Task: estimate the DFT (r2SCAN) result for Rb2AuSn (I-42m).
Answer: volume per atom 46.4 Å3/atom

Task: estimate the DFT (r2SCAN) result for NaUN2 (P63/mmc).
Answer: volume per atom 15.3 Å3/atom

Task: estimate the DFT-PBE result for monoclinic Ag2Te2S5 (P2, #3) (no spin).
Answer: volume per atom 31.0 Å3/atom

Q: What does DFT (r2SCAN) give for orthorhombic Sc2Rh5AgB2 (Cmmm, #65)?
A: The volume per atom is 14.1 Å3/atom.

Q: What does DFT (r2SCAN) give for Sr3Mn4Ni2P6 (I4/mmm)?
A: The volume per atom is 18.7 Å3/atom.

Task: estimate the r2SCAN+D4 result for orthorhombic ScH2(BH4) (Pban, #50).
Answer: volume per atom 7.1 Å3/atom

Task: estimate the DFT (r2SCAN) result for tetragonal potassium hexachloromolybdate(IV) (I4/mmm, #139).
Answer: volume per atom 26.9 Å3/atom
When K2MoCl6 (Fm-3m) is measured, the volume is 26.55 Å³/atom (diffraction).

Q: What does DFT (r2SCAN) give for hexagonal KAgTe (P63/mmc, #194)?
A: The volume per atom is 31.8 Å3/atom.

Q: What does DFT (r2SCAN) give for rhombohedral CsSmSe2 (R-3m, #166)?
A: The volume per atom is 34.0 Å3/atom.

Task: estimate the DFT (r2SCAN) result for orthorhombic SrWMoO7 (Aem2, #39).
Answer: volume per atom 17.4 Å3/atom

Task: estimate the r2SCAN+U+rVV10 result for spinel MnFe2O4 (Fd-3m).
Answer: volume per atom 11.0 Å3/atom
In the lab, it shows a volume of 10.96 Å³/atom (diffraction).

Q: What does DFT (r2SCAN) give for orthorhombic TaNCl (Pmmn, #59)?
A: The volume per atom is 18.4 Å3/atom.

Q: What does DFT (r2SCAN) give for orthorhombic Sr4Ir5Sn3 (Amm2, #38) (no spin)?
A: The volume per atom is 22.1 Å3/atom.

Q: What does DFT-PBE give for cubic Ti4Ni9Ga3 (Pm-3m, #221)?
A: The volume per atom is 12.6 Å3/atom.

Task: estimate the DFT-PBE result for rhombohedral molybdenum(IV) sulfide (R3m, #160).
Answer: volume per atom 21.8 Å3/atom
Experimentally, MoS2 (P63/mmc) has a volume of 17.73 Å³/atom (diffraction).

Task: estimate the DFT (r2SCAN) result for tetragonal SrCa2BN3 (P4/mmm, #123).
Answer: volume per atom 15.8 Å3/atom

Task: estimate the DFT (r2SCAN) result for monoclinic ordered Ge0.5Si1.5MoN4 (Pm, #6).
Answer: volume per atom 10.8 Å3/atom

Task: estimate the DFT (r2SCAN) result for PbGeF8 (Cmmm).
Answer: volume per atom 13.0 Å3/atom

Q: What does DFT (r2SCAN) give for rhombohedral UTi4C2N3 (R-3m, #166)?
A: The volume per atom is 10.6 Å3/atom.

Task: estimate the r2SCAN+D4 result for tetragonal LiScSe2 (P42/mmc, #131).
Answer: volume per atom 20.4 Å3/atom

Q: What does HSEsol give for cubic CuBeP (F-43m, #216)?
A: The volume per atom is 12.5 Å3/atom.

Task: estimate the DFT-PBE result for trigonal Ti2Ni3Al (P-3m1, #164).
Answer: volume per atom 13.2 Å3/atom

Q: What does DFT (r2SCAN) give for FeCr2TiO6 (R3)?
A: The volume per atom is 9.9 Å3/atom.

Task: estimate the DFT (r2SCAN) result for hexagonal Cr2Mn3Ni9P7 (P-6, #174).
Answer: volume per atom 11.5 Å3/atom

Task: estimate the DFT (r2SCAN) result for tetragonal Ba2EuTaO6 (I4/m, #87).
Answer: volume per atom 15.5 Å3/atom

Task: estimate the DFT (r2SCAN) result for hexagonal Mn2Sb2Te5 (P63/mmc, #194).
Answer: volume per atom 30.0 Å3/atom

Q: What does HSEsol give for cubic KNa2Sb (Fm-3m, #225)?
A: The volume per atom is 28.1 Å3/atom.

Task: estimate the DFT-PBE result for hexagonal Zr2Rh3Sn3 (P63/mcm, #193).
Answer: volume per atom 19.8 Å3/atom

Q: What does DFT-PBEsol give for orthorhombic BaIr3ZnAl4 (Cmcm, #63)?
A: The volume per atom is 18.3 Å3/atom.

Q: What does DFT-PBE give for monoclinic YCI (C2/m, #12)?
A: The volume per atom is 27.2 Å3/atom.
Experimentally, it has a volume of 24.03 Å³/atom (diffraction).

Task: estimate the DFT (r2SCAN) result for hexagonal HfTaV3W (P63mc, #186).
Answer: volume per atom 16.0 Å3/atom

Q: What does DFT (r2SCAN) give for rhombohedral InCr3S6 (R-3, #148)?
A: The volume per atom is 19.5 Å3/atom.